{"compound": "Re3As2S3", "space_group": "P-62m", "method": "DFT (PBE)", "average DOS within approximately ±0.4 eV of the Fermi level [states/eV per atom]": 0.631}
{"compound": "Hf3Nb2C5", "space_group": "C2/m", "system": "S substituting for C (site 3 of 3), 1 in 15", "method": "r2SCAN meta-GGA", "average DOS within approximately ±0.4 eV of the Fermi level [states/eV per atom]": 0.256}
{"compound": "HfTaSe4", "space_group": "P-3m1", "system": "neutral Hf antisite on the Ta site, 24-atom cell", "method": "r2SCAN+rVV10", "average DOS within approximately ±0.4 eV of the Fermi level [states/eV per atom]": 0.303}
{"compound": "VN", "space_group": "P63/mmc", "system": "O substituting for N, 25% O", "method": "PBEsol+U", "average DOS within approximately ±0.4 eV of the Fermi level [states/eV per atom]": 0.465}
{"compound": "WRu", "space_group": "P-6m2", "method": "RPBE", "average DOS within approximately ±0.4 eV of the Fermi level [states/eV per atom]": 0.859}
{"compound": "NbSe4", "space_group": "P4/mcc", "method": "DFT (PBE)", "average DOS within approximately ±0.4 eV of the Fermi level [states/eV per atom]": 0.273}
{"compound": "delta-Al3Ni2", "system": "neutral vacant Ni site, 30-atom cell", "method": "DFT (PBE)", "average DOS within approximately ±0.4 eV of the Fermi level [states/eV per atom]": 0.322}
{"compound": "orthorhombic Ni2Ge", "method": "DFT (PBE)", "average DOS within approximately ±0.4 eV of the Fermi level [states/eV per atom]": 0.493}
{"compound": "CaMg14Nb", "space_group": "P-6m2", "system": "neutral vacant Mg site (next to 2 Ca and 10 Mg), 48-atom cell", "method": "r2SCAN meta-GGA", "average DOS within approximately ±0.4 eV of the Fermi level [states/eV per atom]": 0.536}
{"compound": "Li2AuCd", "space_group": "Fm-3m", "system": "In substituting for Cd, 1 in 8", "method": "DFT (PBEsol)", "average DOS within approximately ±0.4 eV of the Fermi level [states/eV per atom]": 0.287}
{"compound": "Ti5Te4", "space_group": "I4/m", "system": "neutral Ti interstitial, 27-atom cell", "method": "DFT-LDA", "average DOS within approximately ±0.4 eV of the Fermi level [states/eV per atom]": 0.910}
{"compound": "hexagonal close-packed Os", "method": "RPBE", "average DOS within approximately ±0.4 eV of the Fermi level [states/eV per atom]": 0.608}
{"compound": "Nb3C2I", "space_group": "P-3m1", "method": "r2SCAN meta-GGA", "average DOS within approximately ±0.4 eV of the Fermi level [states/eV per atom]": 0.439}
{"compound": "C16 Zr2Ni", "space_group": "I4/mcm", "method": "DFT (PBEsol)", "average DOS within approximately ±0.4 eV of the Fermi level [states/eV per atom]": 1.184}
{"compound": "Nb4CN2", "space_group": "I-4m2", "system": "neutral vacant N site (site 1 of 2), 35-atom cell", "method": "DFT (PBEsol)", "average DOS within approximately ±0.4 eV of the Fermi level [states/eV per atom]": 0.466}
{"compound": "Nb3In", "space_group": "Pm-3n", "method": "DFT (PBEsol)", "average DOS within approximately ±0.4 eV of the Fermi level [states/eV per atom]": 1.300}
{"compound": "HfZrVN3", "space_group": "P3m1", "system": "W substituting for Zr, 1 in 4", "method": "vdW-DF-cx", "remark": "doubtful: the cells may differ in a second way, such as a distortion that only some of them made, so their differences needn't come from the stated change", "average DOS within approximately ±0.4 eV of the Fermi level [states/eV per atom]": 0.369}
{"compound": "eta-Hf3N2", "system": "W substituting for Hf (3-fold site), 1 in 21", "method": "r2SCAN meta-GGA", "average DOS within approximately ±0.4 eV of the Fermi level [states/eV per atom]": 0.287}
{"compound": "Fe5Co3", "space_group": "Im-3m", "system": "neutral vacant Fe site (next to 8 Fe), 32-atom cell", "method": "DFT (PBEsol)", "average DOS within approximately ±0.4 eV of the Fermi level [states/eV per atom]": 0.678, "spin polarization near the Fermi level [%]": -40.25, "total spin moment per cell [μB]": 70.61, "largest local spin magnetic moment μ_spin [μB]": 2.734}
{"compound": "ordered CaAs0.5P2.5", "space_group": "Cm", "method": "DFT (PBEsol)", "average DOS within approximately ±0.4 eV of the Fermi level [states/eV per atom]": 0.096, "mixing energy relative to CaAs3 and CaP3 in the C2/m structure [meV/atom]": 22.70}
{"compound": "Mo3ReS6Se2", "space_group": "Cm", "system": "neutral Mo vacancy (site 2 of 3), 24-atom cell", "method": "PBE+D3(BJ)", "remark": "doubtful: it relaxed to a cell whose proportions differ from the given one's by over 8%", "average DOS within approximately ±0.4 eV of the Fermi level [states/eV per atom]": 0.408}
{"compound": "Zr4CN3", "space_group": "Pm-3m", "method": "DFT (PBE)", "average DOS within approximately ±0.4 eV of the Fermi level [states/eV per atom]": 0.294, "mixing energy relative to ZrN and ZrC in the Fm-3m structure [meV/atom]": -35.42}
{"compound": "ScVS2Se2", "space_group": "P3m1", "system": "N substituting for S (next to 3 V), 1 in 8", "method": "PBE+D3(BJ)", "average DOS within approximately ±0.4 eV of the Fermi level [states/eV per atom]": 0.460, "spin polarization near the Fermi level [%]": -2.74, "total spin moment per cell [μB]": 1.621, "largest local spin magnetic moment μ_spin [μB]": 0.353}
{"compound": "L12 Fe3Pt", "space_group": "Pm-3m", "method": "PBEsol+U", "average DOS within approximately ±0.4 eV of the Fermi level [states/eV per atom]": 0.820, "spin polarization near the Fermi level [%]": -77.71, "largest local spin magnetic moment μ_spin [μB]": 3.205, "expt.": "ordered moment 2.7 μB (for Fe)"}
{"compound": "RbSrAu10", "space_group": "P6/mmm", "method": "rev-vdW-DF2", "remark": "doubtful", "average DOS within approximately ±0.4 eV of the Fermi level [states/eV per atom]": 0.328}
{"compound": "YB6", "space_group": "Pm-3m", "system": "neutral vacant B site, 28-atom cell", "method": "DFT (PBEsol)", "average DOS within approximately ±0.4 eV of the Fermi level [states/eV per atom]": 0.153}
{"compound": "MnCoP", "space_group": "Pnma", "method": "DFT (PBE)", "average DOS within approximately ±0.4 eV of the Fermi level [states/eV per atom]": 0.511, "spin polarization near the Fermi level [%]": -16.61, "largest local spin magnetic moment μ_spin [μB]": 2.612}
{"compound": "Al4HfZrC5", "space_group": "R3m", "system": "neutral vacant Al site (site 1 of 4), 33-atom cell", "method": "DFT (PBE)", "average DOS within approximately ±0.4 eV of the Fermi level [states/eV per atom]": 0.272}
{"compound": "ZrMoN2", "space_group": "P-6m2", "system": "O substituting for N, 1 in 18", "method": "DFT-LDA", "average DOS within approximately ±0.4 eV of the Fermi level [states/eV per atom]": 0.533}
{"compound": "HfTaSi", "space_group": "Fmmm", "system": "Nb substituting for Ta, 25% Nb", "method": "vdW-DF-C09", "average DOS within approximately ±0.4 eV of the Fermi level [states/eV per atom]": 0.537}
{"compound": "TaSnS2Se2", "space_group": "P3m1", "method": "PBE+D3(BJ)", "average DOS within approximately ±0.4 eV of the Fermi level [states/eV per atom]": 0.307, "arithmetic mean of the Voigt and Reuss shear moduli [GPa]": 27.26, "E_VRH [GPa]": 67.24, "second-order elastic constant C11 [GPa]": 134.9, "second-order elastic constant C12 [GPa]": 33.69, "second-order elastic constant C13 [GPa]": 13.76}
{"compound": "VNiSi", "space_group": "F-43m", "system": "neutral vacant vanadium site, 24-atom cell", "method": "DFT (PBE)", "average DOS within approximately ±0.4 eV of the Fermi level [states/eV per atom]": 0.652, "spin polarization near the Fermi level [%]": 38.13, "total spin moment per cell [μB]": 2.227, "largest local spin magnetic moment μ_spin [μB]": 0.276}